{"compound": "Mn2FeTa2O8", "space_group": "C2/c, monoclinic", "method": "r2SCAN meta-GGA", "maximum spin magnetic moment on a single atom [Bohr magnetons]": 4.490}
{"compound": "TiSnS4", "space_group": "P-3m1", "system": "-0.8% biaxial strain in the (0001) plane", "method": "GW (G0W0@PBE)", "calculated lowest direct band-gap energy E_dir [eV]": 1.595}
{"compound": "β-LiPb", "space_group": "Pm-3m, cubic", "method": "revPBE+D3(BJ)", "density of electronic states g(E) within roughly 0.2 eV on either side of the Fermi level [states/eV per atom]": 0.317, "Fermi velocity averaged over the Fermi surface [10⁵ m/s]": 15.04, "G_VRH [GPa]": 15.55, "Hill-averaged Young's modulus [GPa]": 41.23, "elastic stiffness coefficient c11 [GPa]": 55.19, "elastic stiffness coefficient c12 [GPa]": 31.49}
{"compound": "NaPd3", "space_group": "I4/mmm", "system": "+2% biaxial strain in the (001) plane", "method": "GGA-PBEsol", "lattice parameter a [Å]": 4.019, "c [Å]": 7.695, "ρ [g/cm³]": 9.143, "mean nearest-neighbour distance [Å]": 2.782, "minimum first-shell distance around Pd [Å]": 2.782, "longest center-to-vertex distance in the Pd coordination polyhedron [Å]": 2.842}
{"compound": "LuAuGe", "space_group": "P63mc", "method": "MACE-MPA-0 (machine-learned potential)", "E_form [eV per atom]": -0.79}
{"compound": "Pb2SnS3", "space_group": "P-3m1, trigonal", "method": "r2SCAN meta-GGA", "G_VRH [GPa]": 32.73, "Hill-averaged Young's modulus [GPa]": 82.57, "elastic stiffness coefficient c11 [GPa]": 98.77, "elastic stiffness coefficient c12 [GPa]": 30.10, "elastic stiffness coefficient c13 [GPa]": 43.85}
{"compound": "WZrS2Te2", "space_group": "P-6m2, hexagonal", "system": "under biaxial strain of +1.5% in the (0001) plane, other dimensions fixed", "method": "rVV10", "mean nearest-neighbour distance [Å]": 2.704, "minimum first-shell distance around S [Å]": 2.628, "longest center-to-vertex distance in the S coordination polyhedron [Å]": 2.628}
{"compound": "alpha-MnSO4", "system": "non-spin-polarized", "method": "GGA-PBEsol", "atomic volume [A^3/atom]": 9.7, "measured": "MnSO4 (Cmcm): volume = 12.09 Å³/atom (diffraction)"}
{"compound": "Na2CO3", "space_group": "C2/m, monoclinic", "system": "under biaxial strain of +3% in the (010) plane, other dimensions fixed", "method": "GGA-PBE", "remark": "without LO-TO splitting", "highest-frequency Γ mode without LO–TO splitting [cm-1]": 1388, "measured": "Na2CO3 (C2/m): highest zone-centre phonon = 1425 cm⁻¹ (film, 80 K, infrared absorption)"}
{"compound": "Ni2B", "space_group": "I4/mcm, tetragonal", "method": "GGA-PBEsol", "atomic volume [A^3/atom]": 8.5, "measured": "volume = 8.82 Å³/atom (diffraction)"}
{"compound": "NbZrCN", "space_group": "P4/mmm, tetragonal", "system": "at p = 4 GPa", "method": "GGA-PBEsol", "total density of states (TDOS) at E_F [states/eV per atom]": 0.344, "Fermi velocity averaged over the Fermi surface [10⁵ m/s]": 8.016}
{"compound": "W3NbS8", "space_group": "P-6m2, hexagonal", "method": "PBE+D3(BJ)", "remark": "doubtful", "density of electronic states g(E) within roughly 0.4 eV on either side of the Fermi level [states/eV per atom]": 0.188}